When Rh₃Ge₂Si (space group P1, No. 1) is calculated with DFT-r2SCAN, the volume is 14 Å3/atom. We ran DFT-PBEsol on CuNa₂As (space group Cmcm, No. 63) and found that its volume is 20 Å3/atom. When Pt₃CaBa₂O₆ (space group Fmmm, No. 69) is calculated with DFT-r2SCAN, the volume is 16 Å3/atom. We ran DFT-r2SCAN on SnAuMn (space group F-43m, No. 216) and found that its volume is 21 Å3/atom. When ZrPdSb (space group F-43m) is calculated with DFT-r2SCAN, the volume is 22 Å3/atom. As measured, ZrPdSb (Pnma) has a volume of 19.17 Å³/atom (diffraction). When Cs2NaInF6 (space group Fm-3m) is calculated with r2SCAN0, the volume is 17 Å3/atom. When it is measured, the volume is 17.65 Å³/atom (diffraction). When rock-salt TlCl (space group Fm-3m) is calculated with r2SCAN+rVV10, the volume is 32 Å3/atom. In the lab, TlCl (Pm-3m) shows a volume of 29.68 Å³/atom (diffraction). We ran DFT-r2SCAN on Sn₂Ni₂Ba (space group P4/nmm, No. 129) and found that its volume is 22 Å3/atom. We ran DFT-HSE06 on AlSiCN (space group R3m, No. 160) and found that its volume is 10 Å3/atom. We ran DFT-r2SCAN on Dy2PbN (space group P63/mmc) and found that its volume is 21 Å3/atom. We ran HSE06+D3 on Ga₂Mg₂Te₅ (space group P-3m1, No. 164) and found that its volume is 28 Å3/atom. We ran DFT-r2SCAN on MnHf7Zr8O32 (space group Fmm2) and found that its volume is 11 Å3/atom. We ran DFT-r2SCAN on Ir₇Fe₅ (space group Cmmm, No. 65) and found that its volume is 13 Å3/atom. When GaInTe (space group P3m1, No. 156) is calculated with rev-vdW-DF2, the volume is 28 Å3/atom. We ran r2SCANh on BaMg8Cd7O16 (space group P-1) and found that its volume is 12 Å3/atom. When Be16OSe8S7 (space group I-42m) is calculated with r2SCANh, the volume is 15 Å3/atom.